Simulation summary

r²SCAN+U, scaled to measurement run on Y2GaTaO7 (No. 74) finished: r2SCAN+U ²E → ⁴A₂ transition energy of Mn⁴⁺ = 1.80 eV
r2SCAN run on LaNi2Ge2 (No. 139), (112) slab, no spin finished: E_surf = 1.29 J/m²
r2SCAN run on PtIn (No. 62) finished: enthalpy of formation = -0.55 eV/atom
r2SCAN run on Er2CuP2 (P63/mmc) finished: calculated density = 8.16 g cm⁻³, decomposition energy ΔEd (compound minus competing phases) = 49 meV atom⁻¹, total DOS at the Fermi energy = 0.27 per eV per atom
VASP (PBEsol) run on Ga-doped Ge (10^20.2 cm⁻³) grown at 650 °C (remark: in holes, at the solubility limit) finished: log₁₀(doping limit/cm⁻³) = 20.80
r2SCAN run on Na4MgMo3O12 (Ia-3), interstitial H finished: single-atom hydrogen binding energy in the host = -1.05 eV, relaxation volume of one H interstitial = 9.9 Å^3, net spin moment change of the simulation cell after inserting one hydrogen atom = 1 μ_B
r2SCAN run on Au (P63/mmc) finished: net spin moment = 0.00 Bohr magnetons per atom
r2SCAN run on Ba2Cu7Sb (P312) finished: calculated density = 6.61 g cm⁻³, decomposition energy ΔEd (compound minus competing phases) = 148 meV atom⁻¹, E_coh = 3.58 eV/atom, total DOS at the Fermi energy = 0.33 per eV per atom
r²SCAN+rVV10 run on NaLaPo2 (No. 227) finished: volume = 36.4 Å3/atom
G0W0 with the Bethe-Salpeter equation (from r²SCAN) run on CdCl2 (No. 164) finished: lowest direct exciton energy (G0W0+BSE) = 5.49 eV, theoretical excitonic binding energy entering the optical bandgap = 0.62 eV
r2SCAN run on layered perovskite Na2La2Ti3O10 finished: net spin moment = 0.00 Bohr magnetons per atom
Our DFT code (r²SCAN) run on SnS doped to 10^19.7 cm⁻³ with sodium and grown at 300 °C with the anion chemical potential a fraction 1 of the way from the anion-poor to the anion-rich limit (remark: an upper limit) finished: log₁₀ of the charge carried by compensating defects in e per cm³ = 12
r²SCAN+U run on BiCoO3 (No. 11) finished: net spin moment = 0.00 Bohr magnetons per atom
r2SCAN run on CsLaRh4Ge4 (No. 123), (001) slab finished: E_surf = 0.33 J/m²
r2SCAN run on Ba2Pd2As (No. 71), (100) slab finished: E_surf = 0.52 J/m²
r2SCAN run on ScWN3 (No. 148) finished: enthalpy of formation = -1.10 eV/atom
LDA run on Chevrel-phase PbMo6S8, compare: mixture finished: volume V calculated within the local density approximation (LDA) = 17.75 Å3/atom, energy of formation ΔEf (DFT-LDA) = -0.797 eV/atom, largest magnetic moment on any atom from DFT-LDA = 0.00 μ_B [experiment: volume 18.63 Å³/atom (diffraction)]
DD-r²SCANH with spin-orbit coupling run on alpha-CdSO4 finished: theoretical band gap = 7.37 eV
r2SCAN run on TbNi4Pb (F-43m) finished: enthalpy of formation = -0.23 eV/atom
PBEsol run on C-polar (111) surface of zinc-blende SiC at −3% applied strain with CN at two-thirds of the sites and arsenic at the rest (remark: counted from the hydrogen-terminated face) finished: change in surface stress = -5.89 N/m
Our DFT code (PBEsol) run on Si: silicon with 1 F, 3 Si and 1 H added, in charge state +2, structure efa37b finished: E_rel (start = 0) = 0.54 eV
HSE06 run on RbBa3(N3)Te3 (No. 14) finished: theoretical Eg (direct) = 2.48 eV
r2SCAN run on Mg2PoTe (No. 156) finished: theoretical Eg (direct) = 2.28 eV
the study of a defect (r²SCAN, against HSE06's band edges) run on Ba2AgInTe4 (No. 121), H interstitial defect finished: ΔHf of the defect at EF = E_VBM + Eg/2 in its most favorable growth limit = 1.55 eV, formation energy of H_i⁺ at the VBM = 0.68 eV
r2SCAN run on Pr2Ni2In (P4/mbm), (110) surface, no spin finished: E_surf = 1.12 J/m²
PBE run on TaC on 1.4 nm HfO2 and 0.4 nm SiO2, oxygen plane with 2 N, contact plane with 3 Ru finished: work of separation W_sep = 4.19 J/m²
r2SCAN run on Pt5Ga (P63/mcm) finished: volume = 15.2 Å3/atom
VASP (PBEsol) run on carbon-doped GaAs with a dopant concentration of 10^16.4 cm⁻³, annealed at 400 °C after growth at 600 °C, an anion share of 0.2 and a hydrogen pressure of 10^−1 bar finished: log₁₀ of the hole density in cm⁻³ = 16.61, log10 dopant solubility [cm^-3] = 12.30, chemical potential excess over saturation = 0.711 eV
r²SCAN+rVV10 run on Ta2SiB2 (Cmcm), no spin finished: enthalpy of formation = -0.51 eV/atom
Our DFT code (r²SCAN) run on GaAs/Si (cation-first stacking, ε_Si = +1%) (remark: positive if it keeps its carrier in the second material) finished: valence band offset = 0.268 eV, conduction band edge discontinuity at the interface = 0.155 eV
PBEsol interface line-up with HSE06 oxide band edges run on TiN/HfO2/SiO2 heterostructure (t_HfO2 = 2.75 nm, t_SiO2 = 0.4 nm) whose cap, oxygen and contact planes respectively contain 1 Sc, 3 vacant site(s) and 4 vacant site(s) finished: effective work function = 4.25 eV
r2SCAN run on KLaSnO4 (No. 113) finished: volume = 15.5 Å3/atom